Q: What does SevenNet-l3i5 (machine-learned potential) give for tetragonal SnTaCa2O6 (P4/mmm, tetragonal)?
A: The lowest optical phonon frequency at Γ (imaginary shown as negative) is -220.5 cm-1.

Q: What does HSE06@PBE give for Ruddlesden-Popper barium orthostannate (+1.5% biaxial strain in the (001) plane)?
A: The computed E_gap is 4.20 eV.

Task: estimate the MACE-MPA-0 (machine-learned potential) result for tetragonal IrRu (P4/mmm, tetragonal) (+1.5% biaxial strain in the (001) plane).
Answer: lowest optical phonon frequency at Γ (imaginary shown as negative) 126.9 cm-1

Q: What does PBEsol give for monoclinic AlSc2N3 (C2/m, monoclinic) (C2/m order with 44% unlike pairs)?
A: The E_form is -1.78 eV atom⁻¹.

Task: estimate the r2SCAN result for Ca6MgTl (R-3m) (+3% biaxial strain in the (0001) plane).
Answer: volume 36.4 Å³/atom

Q: What does PBE+D3(BJ) give for hexagonal ReMoS2Se2 (P-6m2, hexagonal)?
A: The volume is 18.0 Å³/atom.

Task: estimate the r2SCAN result for trigonal Zn2MgTe3 (P3m1, trigonal) (-0.8% biaxial strain in the (11-20) plane).
Answer: volume 30.0 Å³/atom

Task: estimate the PBE result for monoclinic AlGaIn2N4 (Pm, monoclinic) (+3% biaxial strain in the (010) plane).
Answer: computed lowest direct bandgap 0.397 eV

Q: What does SevenNet-l3i5 (machine-learned potential) give for antiperovskite Sr3SnO (Pm-3m)?
A: The bulk modulus B0 is 36 GPa.

Task: estimate the PBEsol result for orthorhombic Ti3NbSi2Ge2 (Pmmm, orthorhombic) (+1% uniaxial strain along [001]).
Answer: volume 15.2 Å³/atom

Task: estimate the PBE result for Zr2Ti3N5 (I4/mmm) (+1.5% biaxial strain in the (001) plane, other dimensions held).
Answer: computed E_gap 0.00 eV

Task: estimate the LDA result for Ge5Si3 (P3m1) (-2.4% uniaxial strain along [11-20]).
Answer: lowest optical phonon frequency at Γ (imaginary shown as negative) 55.83 cm-1

Measurements on ZnS (P63mc) find a volume of 19.81 Å³/atom (diffraction).
Q: What does revPBE give for wurtzite zinc sulfide (P63mc, hexagonal)?
A: The volume is 20.8 Å³/atom.

Task: estimate the PBE+U result for orthorhombic Ti2PbSrO6 (Pmm2, orthorhombic) (remark: doubtful).
Answer: me* 0.73 m0

Task: estimate the PBE+D3(BJ) result for hexagonal ordered W0.5Mo0.5Te2 (P-6m2, hexagonal).
Answer: second-order elastic constant C33 69.69 GPa, second-order elastic constant C44 30.63 GPa and νH 0.171

In the lab, unstrained Cu3AsS4 (Pmn21) shows a band gap of 1.24 eV.
Q: What does PBEsol give for enargite Cu3AsS4 (+1.5% biaxial strain in the (001) plane)?
A: The computed E_gap is 0.00 eV.